Calculated properties

ZrBi [P213], neutral N interstitial, 32-atom cell / HSEsol / D(E) averaged from about 0.4 eV below to about 0.4 eV above E_F: 0.376 states/eV per atom
Ti-Mo-Ir compound Ti4MoIr3 [I4/mmm], (100)-oriented surface, 4.4 Å film / DFT-PBEsol / work function φ: 4.3 eV
Ca2Ir2Al3 [C2/m] / r2SCAN+rVV10 / D(E) averaged from about 0.2 eV below to about 0.2 eV above E_F: 0.430 states/eV per atom
Sc3HfCu2 [P4mm], (110) surface, 4.5 Å film / DFT-HSE06 (remark: doubtful) / work function φ: 3.3 eV
Sn3GeSi2 [Cm], neutral Ge-on-Sn antisite (next to 1 Ge and 3 Sn), 36-atom cell, from the pure elements / AM05 (remark: doubtful: it includes the strain energy of another functional's geometry) / E_form: 0.0 eV
Ba-Pt-Ni compound Ba2PtNi [R3m] / DFT-r2SCAN (remark: doubtful: it includes the strain energy of another functional's geometry) / E_f: -0.5 eV/atom
La2Ir3RhSi4 [C222], In substituting for Si (next to 4 Ir and 1 Si), 1 in 12 / DFT-r2SCAN / substitution energy E_sub: 1.8 eV
ZnSr2TeO6 [C2/m], substitutional Sb on the Zn site (Sb_Zn), 1 in 4 / DFT-HSE06 / computed width of the largest electronic gap close to E_F: 1.339 eV / computed electronic gap between occupied and empty levels: 0.000 eV; vs expt.: undoped ZnSr2TeO6 (C2/m): band gap = 4.14 eV (powder, 298 K, diffuse reflectance)
MgAg8In2 [C2/m], (100) surface, 21.5 Å film / DFT (LDA) (remark: doubtful: it includes the strain energy of another functional's geometry) / specific surface energy: 1.1 J m-2
beta-tellurium(VI) oxide, substitutional Ir on the Te site (Ir_Te), 1 in 8 / DFT-PBEsol / total spin magnetic moment of the cell: 3 Bohr magnetons / largest local spin magnetic moment μ_spin: 1.279 Bohr magnetons
HfNb6MoN8 (hafnium niobium molybdenum nitride) [Pmm2], substitutional vanadium on the Nb site (site 3 of 6), 1 in 12 / DFT-PBEsol / D(E) averaged from about 0.4 eV below to about 0.4 eV above E_F: 0.290 states/eV per atom
ordered NbW0.5Mo1.5(010) slab [Cmmm], 20.2 Å film / r2SCAN+SOC / work function φ: 4.6 eV
Mg6Bi2N (magnesium bismuth nitride) [Fm-3m] / HSE12s / D(E) averaged from about 0.4 eV below to about 0.4 eV above E_F: 0.318 states/eV per atom
ordered Ba0.75Ca0.25(110) slab [P4/mmm], 10.1 Å film / DFT-PBEsol / D(E) averaged from about 0.2 eV below to about 0.2 eV above E_F: 1.446 states/eV per atom
Ba-Ag compound BaAg2 [P6/mmm], (11-20)-oriented surface, 12.0 Å film / optB88-vdW / computed bandgap energy: 0.0 eV
CaPdAgSi2 [I-4m2], (100) surface, 6.3 Å film / r2SCAN+D3(BJ) / work function φ: 4.2 eV
La-Ni-In compound LaNiIn [P-62m] / DFT-r2SCAN / atomic volume: 22 Å^3/atom
Ni-Au-Zn compound NiAu2Zn [P4/mmm], neutral Au antisite on the Ni site (Au_Ni), 32-atom cell / DFT-r2SCAN / D(E) averaged from about 0.4 eV below to about 0.4 eV above E_F: 0.315 states/eV per atom
HfZrSn [Pnma], neutral Hf-on-Sn antisite, 24-atom cell / DFT-PBEsol / D(E) averaged from about 0.4 eV below to about 0.4 eV above E_F: 0.833 states/eV per atom
Zr4Co7Ge6 (zirconium cobalt germanide) [Im-3m], substitutional Sn on the Ge site (Sn_Ge), 1 in 12 / DFT-PBEsol / D(E) averaged from about 0.4 eV below to about 0.4 eV above E_F: 0.574 states/eV per atom
HfRh3B (hafnium rhodium boride) [Pm-3m], substitutional Zr on the Hf site (Zr_Hf), 1 in 7 / MACE-MPA-0+D3(BJ) (machine-learned potential) / substitution energy E_sub: 0.2 eV
BaSr [Fd-3m], (311) surface, 11.5 Å film / MS1 (remark: doubtful: it includes the strain energy of another functional's geometry) / specific surface energy: 0.4 J m-2
1T-hafnium(IV) telluride [P-3m1], two-dimensional structure, 2 layers / rev-vdW-DF2 / work function φ: 4.9 eV
Zr-Co-Ni-Bi compound Zr4Co3NiBi4 [P-43m] / MACE-MPA-0 (machine-learned potential) / transverse wave speed c_T in a polycrystalline solid: 2.592 km/s / Debye temperature derived from elastic moduli: 316.9 K
Ba-Pt-Pd compound BaPt4Pd8 [C2/m], neutral Pt antisite on the Pd site (Pt_Pd) (14-fold site), 26-atom cell, from the pure elements / DFT-r2SCAN / E_form: 0.2 eV
Fe-Ga-Al compound Fe5Ga2Al [I4/mmm], substitutional Sn on the Ga site (Sn_Ga), 25% Sn / DFT-PBEsol / lattice constant a: 4.106 Å / lattice constant c: 11.23 Å / ⟨d_NN⟩ (dopant site, 14-fold coordination): 2.697 Å / volume change per atom: 3.001 %
Sc3Ru2Ir [P-3m1] / PET-OMat-S (machine-learned potential) / elastic modulus C44: 69.15 GPa / polycrystalline Poisson's ratio ν (Hill average): 0.325 / v_L (polycrystal): 5.091 km/s / transverse wave speed c_T in a polycrystalline solid: 2.595 km/s / Debye temperature derived from elastic moduli: 339.4 K
SnSi4 [I-4m2], Ge substituting for Si (site 5 of 5), 1 in 40 / DFT-r2SCAN / lattice constant a: 4.002 Å / lattice constant c: 28.50 Å / ⟨d_NN⟩ (dopant site, 4-fold coordination): 2.435 Å / volume change per atom: 0.222 %
RaB2SnO6 [R-3], neutral B interstitial, 40-atom cell, from the pure elements / optB88-vdW (remark: doubtful: it includes the strain energy of another functional's geometry) / E_form: 6.7 eV
Pb3CdS4 (lead cadmium sulfide) [Imm2] / SG4 (remark: doubtful) / electron effective mass m*: 0.20 m₀
GdCu2Si2 (gadolinium copper silicide) [I4/mmm] / PBEsol+SOC / D(E) averaged from about 0.2 eV below to about 0.2 eV above E_F: 0.268 states/eV per atom / largest local spin magnetic moment μ_spin: 6.748 Bohr magnetons / max. abs. orbital moment on a single atom: 0.042 Bohr magnetons; vs expt.: ordered moment = 7.2 μB (for Gd, give or take 0.4, at 2 K)
SmNi2Ge2 (samarium nickel germanide) [I4/mmm] / DFT-PBEsol / D(E) averaged from about 0.4 eV below to about 0.4 eV above E_F: 2.140 states/eV per atom / spin polarization around the Fermi energy: 64.74 % / largest local spin magnetic moment μ_spin: 5.513 Bohr magnetons